With OFR2, we obtain for Pd₂Ni₃Co₅ in Amm2 (remark: doubtful: it includes the strain energy of another functional's geometry) a ΔE_f of 0.07 eV atom⁻¹.
Calculations on Ru₂BaGe₂ in Fddd (external pressure of 4.5 GPa) with r2SCAN yield a density of electronic states g(E) within roughly 0.2 eV on either side of the Fermi level of 0.261 states/eV per atom.
Calculations on Ga₂InBAs₄ in R3m with PET-OMat-S (machine-learned potential) yield a V/N of 22.7 Å³/atom.
With r2SCAN+rVV10, we obtain for GaHgZnV in Pmma a density of electronic states g(E) within roughly 0.4 eV on either side of the Fermi level of 0.427 states/eV per atom.
Calculations on Cu₂La₂Ba₂Se₃S₃ in Pm ((001) biaxial strain, ε = +4.5%) with PBEsol (remark: doubtful) yield an orientationally averaged effective hole mass (harmonic average) of 1.973 mₑ.
With r2SCAN, we obtain for CoNi2Ag3Sn6 in Pm a density of electronic states g(E) within roughly 0.4 eV on either side of the Fermi level of 0.488 states/eV per atom.
With SCAN0, we obtain for GaZnF₅ in Immm a calculated band-gap energy of 7.60 eV.
Calculations on Al₂Sr₂O₅ in P4/mmm with LDA (remark: doubtful) yield an orientationally averaged effective hole mass (harmonic average) of 0.966 mₑ.
With MACE-MPA-0 (machine-learned potential), we obtain for AlTl₂MgCa in I4̄m2 a ΔE_f of -0.11 eV atom⁻¹.
Calculations on Sn₂VTaSe₈ in P1̄ with r2SCAN (remark: doubtful: it includes the strain energy of another functional's geometry) yield a ΔE_f of -0.62 eV atom⁻¹.
Calculations on CrTlF₆ in R3̄ ((0001) biaxial strain, ε = +1.5%) with LDA+U yield a maximum site-projected spin moment of 2.783 μ_B.
Calculations on ReF6 in R-3 with PBEsol+SOC yield a maximum site-projected spin moment of 0.494 μ_B and a max. abs. orbital moment on a single atom of 0.184 μ_B.
With r2SCAN, we obtain for KYO2 in P63/mmc (at 10 GPa) a bulk modulus of 132 GPa.
Calculations on C₁₆H₆N₄O₄ in P2₁ (external pressure of 6 GPa) with HSE06+D3(BJ) (remark: doubtful: the cell isn't fully relaxed) yield a calculated band-gap energy of 1.70 eV.
With LDA, we obtain for Hf3NbO8 in P-4m2 (-2.25% biaxial strain in the (001) plane) (remark: doubtful: the average over energy may be far from the value at the Fermi level itself, and can even change the other way) a density of electronic states g(E) within roughly 0.4 eV on either side of the Fermi level of 0.316 states/eV per atom.
Calculations on CSe₂ in P4₂/mnm (external pressure of 1.5 GPa) with MS2 (remark: doubtful) yield an orientationally averaged effective hole mass (harmonic average) of 0.659 mₑ.
With PBEsol, we obtain for CoNiSi in P4/nmm (constrained to the RuCoSi lattice) a bulk modulus of 153 GPa.
With SevenNet-l3i5 (machine-learned potential), we obtain for AlPt₂Mg in P4/mmm a Voigt–Reuss–Hill shear modulus of 47.13 GPa, a modulus of elasticity (Hill average) of 127.8 GPa, an elastic tensor component C11 of 190.8 GPa, an elastic tensor component C12 of 132.8 GPa, an elastic tensor component C13 of 116.8 GPa and an elastic tensor component C33 of 221.6 GPa.
Calculations on Mg₇Se₅Te₂ in R3m with PET-OMAD-S (machine-learned potential) yield an elastic tensor component C44 of 10.56 GPa, a Poisson's ratio from the Hill-averaged bulk and shear moduli of 0.371, a polycrystalline longitudinal elastic wave velocity v_l of 4.082 km s⁻¹, a S-wave velocity of the polycrystalline material of 1.848 km s⁻¹ and a Debye temperature (elastic) of 204.1 K.
With r2SCAN+rVV10, we obtain for PbCO₃ in Pmmn (remark: doubtful) an electron effective mass m* of 2.71 mₑ.
Calculations on NaAlTiSe4 in I-4 with optB88-vdW yield a ΔE_f of -1.07 eV atom⁻¹.
With PET-OMat-S (machine-learned potential), we obtain for Nb₂TaCN₂ in P3m1 a lowest optical phonon frequency at Γ (imaginary shown as negative) of 129.0 cm^-1.
Calculations on Ni₄Fe₃Ta₂ in C2/m with PBEsol yield a calculated band-gap energy of 0.00 eV.
With r2SCAN, we obtain for Pd₂FeSe₂ in Ibam (-2.4% uniaxial deformation along [010]) a density of electronic states g(E) within roughly 0.2 eV on either side of the Fermi level of 0.571 states/eV per atom, a spin polarization ratio near the Fermi energy of 2.54 % and a maximum site-projected spin moment of 2.790 μ_B.
Calculations on Lu₂Si₂O₇ in Fd3̄m with B3LYP yield a calculated direct band gap of 7.499 eV. Experiment gives Lu2Si2O7 (C2/m) an optical gap of 7.15 eV (10 K, exciton peak in synchrotron VUV luminescence excitation).
Calculations on Cd₈Mg in I4/mmm with HSE06 yield a density of electronic states g(E) within roughly 0.2 eV on either side of the Fermi level of 0.330 states/eV per atom.
Calculations on Au2Pb3 in P63/mmc with mBEEF yield a V/N of 26.4 Å³/atom.
Calculations on AlGa₅Sb₃As₃ in P3m1 with PET-OMAD-S (machine-learned potential) (remark: without LO-TO splitting) yield an ω_max(Γ) of 330 cm^-1.
With PBEsol, we obtain for SmSF in P4/nmm (external pressure of 16 GPa) a calculated band-gap energy of 0.00 eV. In experiments on SmSF (P4/nmm) at ambient pressure, the band gap is 2.53 eV (optical absorption edge).
With HSE06, we obtain for Ag4Au5Zn in P2/m a density of electronic states g(E) within roughly 0.2 eV on either side of the Fermi level of 0.232 states/eV per atom.
Calculations on HfAg₂Cl₆ in R3̄ with rev-vdW-DF2 yield a V/N of 23.9 Å³/atom.
Calculations on Rb2HfClBr5 in I4mm with MS2 yield a calculated direct band gap of 3.547 eV.